Simulation summary

GGA-PBE gives Ta2NbN3 [Pmc21] a formation energy of -1.18 eV per atom.
GGA-PBEsol gives LaMoP3 [Ama2, no. 40] (at 4 GPa) a volume of 18.4 Å³ per atom.
PET-OMAD-S+D3(BJ) (machine-learned potential) gives Pb3LaTa3O12 [R3m, no. 160] (+2% uniaxial strain along [0001]) an energy relative to the unstrained cell of 2.377 meV/atom and a uniaxial stress, positive in tension of 2.602 GPa.
PET-OMat-S (machine-learned potential) predicts that tetragonal YOCl [P4/nmm] has a volume of 17.1 Å³ per atom. Experiment gives it a volume of 16.75 Å³/atom (diffraction).